Simulation summary

PbCaZr$_{2}$O$_{6}$ [I$\bar{4}$2m]
functional: DFT-r2SCAN
energy of formation: -3.16 eV/atom

AgSe3 [Im-3m]
functional: DFT-PBE
remark: doubtful: it includes the strain energy of another functional's geometry
energy of formation: 0.06 eV/atom

In4Ga2Al2Sb3As5 [Pm]
functional: DFT (LDA)
energy of mixing from In2GaAlAs4 and In2GaAlSb4 in the R3m structure: 32.48 meV/atom

CuAl2-type CrSb2 [I4/mcm]
functional: DFT-r2SCAN
remark: doubtful: it includes the strain energy of another functional's geometry
energy of formation: 0.14 eV/atom

defect chalcopyrite cadmium gallium selenide, Bi atom occupying a Cd lattice site, 1/5 substitution
functional: DFT-PBE
net spin moment of the cell: 0.924 μB
largest spin moment on one atom: 0.225 μB

SrAu5 [P6/mmm]
functional: DFT-PBEsol
remark: doubtful: the k-mesh, or the interpolation on it, may be too coarse
volume: 20.6 Å³/atom
measured: volume 21.10 Å³/atom (diffraction)

rhombohedral tungsten disulfide
functional: SevenNet-l3i5+D3(BJ) (machine-learned potential)
volume: 17.3 Å³/atom
measured: volume 17.74 Å³/atom (diffraction)

Mo$_{3}$IrCuAl$_{3}$ [P3m1], neutral Ir self-interstitial, 32-atom host supercell
functional: DFT (LDA)
density of states within about 0.4 eV of the Fermi level: 0.599 states/eV per atom

Si3Ge3N8 [R-3m]
functional: DFT (LDA)
energy of formation: -0.84 eV/atom

Cu$_{2}$ZnTiSe$_{4}$ [C2]
functional: DFT-PBEsol
volume: 21.5 Å³/atom

beta-NaFeO2-type zinc germanium nitride (100) surface, thickness t = 8.2 Å
functional: DFT-PBEsol
electron affinity: 4.40 eV

ZrTi3Si8 [Cm], neutral Si vacancy (site 4 of 6), 24-atom cell, from the pure elements
functional: DFT-PBEsol
defect formation energy: 1.75 eV